Computed values

Zr2MoPd in P4/mmm by r2SCAN -> average volume per atom 18.5 Å³/atom
Ti3WC4 in R-3m, rhombohedral by r2SCAN -> average volume per atom 10.2 Å³/atom
Pb4ZnS3Se2 in I4mm, tetragonal by HSE06 -> average volume per atom 26.5 Å³/atom
CaPbF4 in P4/mmm, tetragonal by optPBE-vdW -> average volume per atom 15.9 Å³/atom
MgCN2 in R-3m, rhombohedral, uniaxial strain ε = -1% along [0001] by LDA -> average volume per atom 10.4 Å³/atom
LiNa2AgI4 in I-42m by r2SCAN -> average volume per atom 38.9 Å³/atom
NaAg3ZrSe4 in P-43m, cubic, biaxially strained by -2% in the (111) plane by PET-OMAD-S (machine-learned potential) -> average volume per atom 26.5 Å³/atom
Na2PbGeSe4 in Cm, monoclinic by LDA -> average volume per atom 23.6 Å³/atom
Ca4IrRhAg2N2 in I4/mmm by MACE-MPA-0 (machine-learned potential) -> average volume per atom 19.5 Å³/atom
rhombohedral LaAlO3, uniaxial strain ε = -0.8% along [0001] by MS1 -> average volume per atom 10.9 Å³/atom [measured: unstrained LaAlO3 (R-3c): volume = 10.85 Å³/atom (diffraction)]
AgSCO3F3 in R-3, rhombohedral by r²SCAN+D3(BJ) -> average volume per atom 14.1 Å³/atom [measured: volume = 14.78 Å³/atom (100 K, diffraction)]
N in P63/mmc, hexagonal by MACE-MPA-0+D3(BJ) (machine-learned potential) -> average volume per atom 26.1 Å³/atom